In experiments on unstrained ZnSnO3 (R-3), the band gap is 3.7 eV (powder, optical absorption). PBEsol predicts that orthorhombic ZnSnO3 [Amm2, orthorhombic] (on the lattice of ZnGeO3) has a calculated direct band gap of 0.337 eV.
PET-OMAD-S (machine-learned potential) predicts that orthorhombic GaAl2P3 [Imm2, orthorhombic] (at 8 GPa) has an isotropic average of the lattice thermal conductivity tensor at 300 K of 33.71 W/(m·K) and an isotropic average of the lattice thermal conductivity tensor at 300 K in the absence of isotopic disorder of 34.30 W/(m·K).
rVV10 predicts that tetragonal Sr4SbTe2Cl [I4/mmm, tetragonal] has a calculated VBM–CBM gap of 1.04 eV.
PET-MAD-S 1.6 (machine-learned potential) gives trigonal Fr2HfF6 [P-3m1, trigonal] an elastic stiffness c44 of 12.67 GPa, a Poisson's ratio (Hill) of 0.294, a longitudinal sound speed in the polycrystalline material of 2.258 km/s, a polycrystalline transverse sound velocity of 1.219 km/s and a Debye temperature from elastic wave velocities of 144.8 K.
r2SCAN gives rhombohedral KAgF6 [R-3m, rhombohedral] (at 1.5 GPa) (remark: doubtful: two programs disagree under PBEsol) a minimum optical phonon frequency ω_min at the Γ point (imaginary modes negative) of -61.62 cm^-1.
PBEsol gives trigonal HfV2C2N [P3m1, trigonal] a near-Fermi-level density of states (DOS, window half-width ≈ 0.2 eV) of 0.392 states/eV per atom, a Hill-averaged shear modulus GH of 190.2 GPa, a Young's modulus (Voigt–Reuss–Hill average) of 467.5 GPa, an elastic stiffness c11 of 534.2 GPa, an elastic stiffness c12 of 162.1 GPa and an elastic stiffness c13 of 170.0 GPa.
HSE06 gives tetragonal PdRh2 [I4/mmm, tetragonal] a ΔHf of 0.08 eV per atom.
r2SCAN gives InAl4N5 [Imm2] a cell parameter a of 3.163 Å, a unit-cell parameter b of 15.95 Å, a lattice parameter c of 4.481 Å, a density ρ of 4.300 g cm⁻³ and an average nearest-neighbor distance of 1.910 Å.